First-principles data

| formula | space group | case | method | remark | result | experiment |
|---|---|---|---|---|---|---|
| trigonal PbSi3C4 | #156 | - | PET-OMat-S (machine-learned potential) | - | shear modulus (Hill average) 122.7 GPa; Young's modulus (Hill average) 294.5 GPa; elastic constant C11 338.3 GPa; elastic constant C12 77.76 GPa; elastic constant C13 59.24 GPa; elastic constant C33 404.8 GPa | - |
| TiNbO4 | P-4m2 | at 6 GPa | r2SCAN | - | density of states within about 0.2 eV of the Fermi level 0.577 states/eV per atom; spin polarisation near the Fermi level 97.32 %; largest spin moment on one atom 0.420 μB | - |
| rhombohedral ordered In0.6Ga0.4P0.4As0.6 | #160 | at 1 GPa | PBE0 | - | calculated smallest direct gap 1.366 eV | - |
| monoclinic ordered Sn0.25Ge0.625Si0.125 | #6 | +4.5% uniaxial deformation along [100] | SCAN | - | volume 26 Å³/atom | - |
| rhombohedral SrPbCl4 | #166 | - | r2SCAN | doubtful: it includes the strain energy of another functional's geometry | formation energy -2.1 eV/atom | - |
| tetragonal YSc4GaN6 | #99 | at 6 GPa | PBEsol | - | volume 11 Å³/atom | - |
| B2 AgZn | - | - | r2SCAN | - | volume 16 Å³/atom | volume 15.72 Å³/atom (diffraction) |
| tetragonal TiWO4 | #119 | - | rev-vdW-DF2 | - | calculated band gap 0.0 eV | - |
| rhombohedral ordered K0.5Na0.5NbO3 | #160 | - | PBE | doubtful | hole mass (harmonic mean over directions) 1.665 m_e | - |
| triclinic Ca4HfN4 | #2 | under biaxial strain of +2% in the (100) plane | r2SCAN | - | longest distance from N to its first shell of neighbours 2.087 Å; strain normal to the (100) plane -1.593 % | - |
| rhombohedral TiNbCSi | #160 | - | PET-OMAD-S (machine-learned potential) | - | elastic constant C44 41.20 GPa; Poisson's ratio (Hill average) 0.340; longitudinal speed of sound in a polycrystal 6.710 km/s; transverse speed of sound in a polycrystal 3.305 km/s; elastic Debye temperature 466.6 K | - |
| orthorhombic Mg5ZnO6 | #65 | - | MACE-MPA-0 (machine-learned potential) | - | shear modulus (Hill average) 104.0 GPa; Young's modulus (Hill average) 254.3 GPa; Poisson's ratio (Hill average) 0.223; longitudinal speed of sound in a polycrystal 8.513 km/s; transverse speed of sound in a polycrystal 5.085 km/s; elastic Debye temperature 784.7 K | - |
| orthorhombic OsRuB4 | #25 | under biaxial strain of +2% in the (001) plane | MACE-MPA-0 (machine-learned potential) | - | energy relative to the unstrained cell 11.81 meV/atom; mean in-plane stress, positive in tension 9.953 GPa | - |
| orthorhombic NbCd | #51 | - | SevenNet-l3i5 (machine-learned potential) | - | formation energy 0.2 eV/atom | - |
| 1T-SnSe2 | #164 | (0001) in-plane biaxial strain of -1.5%, no out-of-plane cell relaxation | LDA | without LO-TO splitting | highest zone-center phonon 252 cm-1 | - |
| trigonal ordered AlSe0.25S0.75 | #164 | P-3m1 ordering, 17% unlike pairs | PBE+D3(BJ) | - | formation energy -0.9 eV/atom | - |
| simple cubic Bi | Pm-3m | - | PBE | - | density of states within about 0.2 eV of the Fermi level 0.584 states/eV per atom | - |
| trigonal Mg3SSeTe | #156 | - | PBE | - | lowest optical phonon at the zone centre (negative if imaginary) 40.46 cm⁻¹; mean electronic relative permittivity 4.848; long-wavelength refractive index (mean over directions) 2.202 | - |
| SnVSe4 | Pc | - | PBEsol | - | density of states within about 0.4 eV of the Fermi level 0.456 states/eV per atom; spin polarisation near the Fermi level 56.32 %; largest spin moment on one atom 1.151 μB | - |
| trigonal Au2In6Sn | #164 | P-3m1 ordering, 17% unlike pairs | PBEsol | doubtful | density of states within about 0.4 eV of the Fermi level 0.330 states/eV per atom | - |
| triclinic SiO2 | #1 | under biaxial strain of -1% in the (001) plane | PBEsol | doubtful | hole mass (harmonic mean over directions) 4.956 m_e | - |
| LiInO2 | P4/nmm | - | SevenNet-0+D3(BJ) (machine-learned potential) | - | volume 12 Å³/atom | - |
| tetragonal AgCuIn4 | #97 | under biaxial strain of -3% in the (110) plane | PBE+D3 | - | density of states within about 0.2 eV of the Fermi level 0.345 states/eV per atom | - |
| orthorhombic ordered Zr0.25Ti0.75O2 | #21 | - | PBEsol | - | lattice constant a 5.408 Å; lattice constant b 9.877 Å; lattice constant c 5.416 Å; density 4.165 g/cm³; mean distance to the nearest neighbour 1.941 Å | - |
| trigonal YGaN2 | #156 | under biaxial strain of -2.4% in the (0001) plane | PET-OMat-S (machine-learned potential) | - | volume 15 Å³/atom | - |
| hieratite (K2SiF6) | - | -1.5% uniaxial deformation along [111] | r2SCAN | - | lowest optical phonon at the zone centre (negative if imaginary) 63.17 cm⁻¹; mean electronic relative permittivity 1.867; long-wavelength refractive index (mean over directions) 1.367; birefringence (extraordinary less ordinary index) 0.000 | unstrained K2SiF6 (I1_1 type, Fm-3m): refractive index 1.3391 (at 589 nm) |
| rhombohedral TiSiC2 | #160 | - | PET-OMat-S (machine-learned potential) | without LO-TO splitting | highest zone-center phonon 733 cm-1 | - |
| orthorhombic GdIr2Si | #62 | - | PBE+U | - | largest spin moment on one atom 6.890 μB | - |
| InBSb2 | R3m | at 2 GPa | r2SCAN | doubtful | density of states within about 0.2 eV of the Fermi level 0.384 states/eV per atom | - |
| rhombohedral GeTi3O8 | #160 | under biaxial strain of +3.6% in the (0001) plane | GFN1-xTB (tight binding) | doubtful | hole mass (harmonic mean over directions) 2.533 m_e | - |
| WC-type NbN | - | - | PBEsol | - | bulk modulus 339 GPa | NbN (hexagonal epsilon-NbN, P63/mmc): bulk modulus 373.3 GPa (ceramic, 300 K, ultrasonic interferometry) |
| Hf2ZrTi3H6 | Pm | +2.4% uniaxial strain along [001] | PBE | - | volume 12 Å³/atom | - |